DFT results

Task: estimate the HSE result for a substitutional vanadium impurity at the Cr site (site 2 of 2) in chromium aluminum carbide in R3m (1 out of 14).
Answer: substitution energy -1.83 eV

Q: What does HSE give for a substitutional Ge impurity at the Pb site (Ge_Pb) in pyrite-type lead(IV) oxide in Pa-3 (with 6.25% germanium) (remark: doubtful: the run may have ended in a false, metastable or unconverged electronic or spin state)?
A: The calculated gap between filled and empty levels is 0.000 eV.

Task: estimate the HISS result for a neutral vacancy on the Li sublattice (V_Li) in a sheet of LiZnCl3 (supercell of 40 atoms) (remark: doubtful).
Answer: electron affinity 8.50 eV

Task: estimate the DFT-LDA result for K2SnBr4(100) surface in C2/m (12.4 Å thin film).
Answer: electron affinity 3.90 eV

Q: What does r²SCAN give for the (010) surface of CsVO3 in Pbcm (6.1 Å film)?
A: The mean distance to the nearest neighbour is 1.975 Å, the distance between the film's outermost nuclei is 4.845 Å and the shortest distance between two atoms is 1.637 Å.

Q: What does r²SCAN give for the (001) surface of Ni4Al in I4/m (3.5 Å film)?
A: The surface energy is 2.44 J/m².

Q: What does MS-PBEl give for Sn2GeSiO8(100) surface in Imm2 (9.7 Å thin film)?
A: The electron affinity is 5.44 eV.

Experimentally, undoped BaNb2O6 (C2221) has a band gap of 3.77 eV (powder, diffuse reflectance).
Q: What does HSE give for Ru substituting for Nb in BaNb2O6 in Pbam (1 in 8)?
A: The calculated widest gap near the Fermi level is 2.637 eV, the calculated gap between filled and empty levels is 2.637 eV, the net spin moment of the cell is 3 μB and the largest spin moment on one atom is 1.719 μB.